Computed values

formula & symmetry & theory & average volume per atom [Å3/atom] & observed \\
\hline
hexagonal MnNbP & P-62m, hexagonal & r²SCAN & 13.6 & - \\
trigonal PdMg2F6 & P-31m, trigonal & r2SCAN+rVV10 & 12.2 & - \\
NaMnO2 & Pnma & r2SCAN+U+rVV10 & 10.8 & NaMnO2 (C2/m): volume = 10.70 Å³/atom (diffraction) \\
BaRh5Ge3 & Cmcm & r²SCAN & 17.9 & - \\
Mn5Ga4Al & P4/mmm & r²SCAN & 14.1 & - \\
trigonal Cu3CsS2 & P-3m1, trigonal & r2SCAN+rVV10 & 26.2 & - \\
tetragonal AgPdYGe2 & I-4m2, tetragonal & r²SCAN & 18.8 & - \\
tetragonal HSCl & P-4, tetragonal & r2SCAN+D4 & 18.9 & - \\
monoclinic FeInO4H2 & Cc, monoclinic & r²SCAN & 9.2 & - \\
monoclinic TaNBr & P2_1/m, monoclinic & r2SCAN+rVV10 & 19.0 & - \\
KNiMoF6 & F-43m & r²SCAN & 14.7 & - \\
cubic Pd2ScLi & Fm-3m, cubic & PBE & 16.1 & - \\